At the rev-vdW-DF2 level, delta-erbium sesquisulfide shows an energy of formation of -2.18 eV/atom.
According to revTPSS, MgCu2-type ZrFe2 has an energy of formation of -0.27 eV/atom. In experiments on it, the formation enthalpy is -75 kJ/mol (298.15 K, value recommended from a review of earlier thermodynamic measurements).
According to r²SCAN, columbite calcium metaniobate has an energy of formation of -3.14 eV/atom. Experiment gives CaNb2O6 (Pbcn) a formation enthalpy of -2675.2 kJ/mol (298 K).
According to optB88-vdW, diboron trisulfide-I has an energy of formation of -0.47 eV/atom. Measurements on it find a formation enthalpy of -252.3 kJ/mol (monoclinic, 298 K).
At the rev-vdW-DF2 level, vanadyl molybdate (VMoO5) in P4/n, #85 shows an energy of formation of -2.24 eV/atom.
At the r²SCAN level, monoclinic sodium metathioantimonite in C2/c, #15 shows an energy of formation of -0.81 eV/atom.
According to vdW-DF-cx, disodium peroxide (Na2O2) in P-62m, #189 has an energy of formation of -1.14 eV/atom. Experiment gives it a formation enthalpy of -513.2 kJ/mol, or -1.33 eV/atom (hexagonal, 298 K).
At the HSEsol level, cubic mercury(II) fluoride shows an energy of formation of -1.50 eV/atom. When it is measured, the formation enthalpy is -422.6 kJ/mol, or -1.46 eV/atom (cubic, 298 K).
At the BEEF-vdW, with its ensemble's spread level, orthorhombic Sb2Se3 in Pnma shows an energy of formation of -0.26 eV/atom. Experiment gives Sb2Se3 (Pnma) a formation enthalpy of -127.6 kJ/mol (orthorhombic, 298 K).
According to HSE06, stannite copper cadmium tin selenide in I-42m, #121 has an energy of formation of -0.50 eV/atom.
At the optB88-vdW level, PrNi5 in P6/mmm, #191 shows an energy of formation of -0.30 eV/atom. Experiment gives it a formation enthalpy of -160.6 kJ/mol (CaCu5 type).
According to r²SCAN, Ta4AlC3 MAX phase has an energy of formation of -0.59 eV/atom.
According to r²SCAN+rVV10, Pb4(BO3)2(SO4) in P2_1/c, #14 has an energy of formation of -1.84 eV/atom.
According to r²SCAN+D4, Sr4V2O4(Se2O5)(SeO3)4 in Fdd2, #43 has an energy of formation of -1.96 eV/atom.
According to r²SCANh, Li2Pd3B in P4332 has an energy of formation of -0.48 eV/atom.
At the OFR2 level, B2 MgAg in Pm-3m, #221 shows an energy of formation of -0.21 eV/atom. When it is measured, the formation enthalpy is -0.1912 eV/atom (273 K, tin solution calorimetry).
At the vdW-DF2 level, lillianite (Pb3Bi2S6) shows an energy of formation of -0.57 eV/atom.
At the LDA level, ErBiW2O9 in Pnma, #62 shows an energy of formation of -2.64 eV/atom.
At the PBE0 level, ScPd in Pm-3m shows an energy of formation of -1.00 eV/atom. Measurements on it find a formation enthalpy of -179 kJ/mol.
According to rev-vdW-DF2, Na2In2GeS6 in Cc, #9 has an energy of formation of -0.78 eV/atom.
According to RPBE, β-gallium monosulfide in P6_3/mmc, #194 (remark: it relaxed far from the starting structure) has an energy of formation of -0.64 eV/atom. As measured, it has a formation enthalpy of -209.2 kJ/mol, or -1.084 eV/atom (298.15 K).
According to r²SCAN+D4, Heusler Ni2MnSn in Fm-3m, #225 has an energy of formation of -0.26 eV/atom. Experimentally, Ni2MnSn (Fm-3m) has a formation enthalpy of -118.8 kJ/mol, or -0.3078 eV/atom (298 K, direct reaction calorimetry).
According to r²SCAN, rutile-type iridium dioxide has an energy of formation of -0.95 eV/atom. When it is measured, the formation enthalpy is -241.5 kJ/mol (298 K).
At the r²SCAN+D4 level, magnesium ferrite (MgFe2O4) in Imma, #74 shows an energy of formation of -2.12 eV/atom. Experiment gives MgFe2O4 (magnesioferrite, cubic, Fd-3m) a formation enthalpy of -1430 kJ/mol (298 K).
At the rVV10 level, Cs2CdSn3Se8 in P2_12_12_1, #19 shows an energy of formation of -0.64 eV/atom.
At the MS2 level, klockmannite copper monoselenide in P6_3/mmc, #194 shows an energy of formation of -0.04 eV/atom. As measured, it has a formation enthalpy of -39.6 kJ/mol (at 298 K, by calorimetry).
According to optB88-vdW, orthorhombic sodium fluoborate has an energy of formation of -3.10 eV/atom. Measurements on it find a formation enthalpy of -1844.7 kJ/mol, or -3.1865 eV/atom (298 K).
At the r²SCAN+D3 level, orthorhombic neodymium ferrite shows an energy of formation of -2.78 eV/atom. Experiment gives it a formation enthalpy of -1360 kJ/mol (compiled experimental thermochemistry).
According to r²SCAN, Sc5Sn3 in P6_3/mcm, #193 has an energy of formation of -0.75 eV/atom.
At the r²SCAN level, lanthanum zirconium oxide pyrochlore shows an energy of formation of -3.80 eV/atom. Experiment gives it a formation enthalpy of -4102 kJ/mol (powder, 298 K, high-temperature oxide melt drop solution calorimetry).
According to HSE06+D3, B20 osmium monosilicide has an energy of formation of -0.61 eV/atom. When it is measured, the formation enthalpy is -65.2 kJ/mol (298 K).
At the vdW-DF3-opt2 level, osmium sesquisilicide (Os2Si3) in Pbcn, #60 shows an energy of formation of -0.42 eV/atom. In experiments on Os2Si3 (Pbcn), the formation enthalpy is -49.5 kcal/mol (298 K).